First-principles data

CdZnS2 (P-4m2), (100) surface, 9.8 Å film; HSE06; calculated energy band gap 2.8 eV
MgNaRbO$_2$(001) (C2/c, monoclinic), 9.3 Å film; r2SCAN; calculated energy band gap 2.2 eV
Y2CuO4 (Cmce), (110) surface, 7.4 Å film; HSE06; calculated energy band gap 0.0 eV
In2Ga2BAs5 (Cm), (010) surface, 7.9 Å film; HSEsol; calculated energy band gap 1.5 eV
BaCaPt2Ga2 (P-3m1); vdW-DF; calculated energy band gap 0.0 eV
B$_3$N$_2$P(100) (I$\bar{4}$m2, tetragonal), 4.2 Å film; PBEsol; calculated energy band gap 0.0 eV
Co (Fm-3m), (111) surface, 4.0 Å film; PBEsol+SOC; calculated energy band gap 0.0 eV; vs measured: bulk Co (A1, Fm-3m): band gap = 0 eV (metallic, no gap)
PtIr$_2$(0001) (P$\bar{3}$m1, trigonal), 13.4 Å film; HSE06; calculated energy band gap 0.0 eV
RuCu (P-6m2); SOGGA; calculated energy band gap 0.0 eV
BaSi$_2$(010) (C2/m, monoclinic), 4.2 Å film; MS1; calculated energy band gap 0.0 eV; vs measured: bulk BaSi2 (phase not stated): band gap = 1.3 eV (approximate value)
Ag$_3$CaSr (Cmcm, orthorhombic); r2SCAN+SOC; calculated energy band gap 0.0 eV
BaMgAu2Zn2 (P-3m1), (10-10) surface, 15.6 Å film; r2SCAN; calculated energy band gap 0.0 eV
orthorhombic PdGe(110), 9.1 Å film; HISS; calculated energy band gap 0.0 eV
Zr$_4$NS(110) (I4$_1$md, tetragonal), 8.4 Å film; HSE06; calculated energy band gap 0.0 eV
Ti4RuCoCu2 (P4mm); HSE06; calculated energy band gap 0.0 eV
Y$_2$Sb(001) (P4/nmm, tetragonal), 8.4 Å film; HSE06; calculated energy band gap 0.0 eV
GaIn$_4$ (P$\bar{1}$, triclinic); PBEsol; calculated energy band gap 0.0 eV
PdRh$_3$(110) (P4/mmm, tetragonal), 3.8 Å film; HSE06; calculated energy band gap 0.0 eV
Rb$_2$Se$_5$(010) (C2/m, monoclinic), 21.2 Å film; HSE06; calculated energy band gap 1.6 eV
CoSe$_2$, slab cut parallel to the (100) plane, about 9 Å thick, with S for the outermost Se; PBEsol+DMFT; calculated energy band gap 0.0 eV
AlInPSb (P3m1, trigonal); PBEsol (remark: doubtful: the gap is so narrow that the bands may be crossed or inverted); calculated energy band gap 0.0 eV
ZnBaO$_2$(100) (Pna2$_1$, orthorhombic), 6.3 Å film; HSE06; calculated energy band gap 3.1 eV
Co$_4$HfGe$_6$(001) (I$\bar{4}$2m, tetragonal), 12.8 Å film; HISS; calculated energy band gap 0.0 eV
AlScO$_3$(010) (P2$_1$/m, monoclinic), 6.5 Å film; r2SCAN; calculated energy band gap 4.2 eV
La$_6$PS$_5$(010) (C2/m, monoclinic), 12.4 Å film; HSE06; calculated energy band gap 0.0 eV
SnCa$_3$(10$\bar{1}$1) (P6$_3$/m, hexagonal), 12.4 Å film; HSEsol; calculated energy band gap 0.0 eV
ZnBi2O6 (P-31m), (10-11) surface, 9.7 Å film; HSE06; calculated energy band gap 1.5 eV; vs measured: bulk ZnBi2O6 (P42/mnm): band gap = 1.7 eV (powder, optical band gap)
GaAg$_2$CaS$_4$(100) (I$\bar{4}$2m, tetragonal), 10.2 Å film; PBEsol; calculated energy band gap 0.0 eV
CrAgTe$_2$(11$\bar{2}$0) (R$\bar{3}$m, rhombohedral), 7.9 Å film; r2SCAN (remark: doubtful: the gap is so narrow that the bands may be crossed or inverted); calculated energy band gap 0.1 eV
Y3SbO6 (R-3); HSE06; calculated energy band gap 3.1 eV
Pt3Cu, (110) film, about 10 Å thick ({100} on the underlying cubic axes); HSE06; calculated energy band gap 0.0 eV
Ag$_3$ScAsPO$_8$ (Cm, monoclinic); HSE06; calculated energy band gap 3.0 eV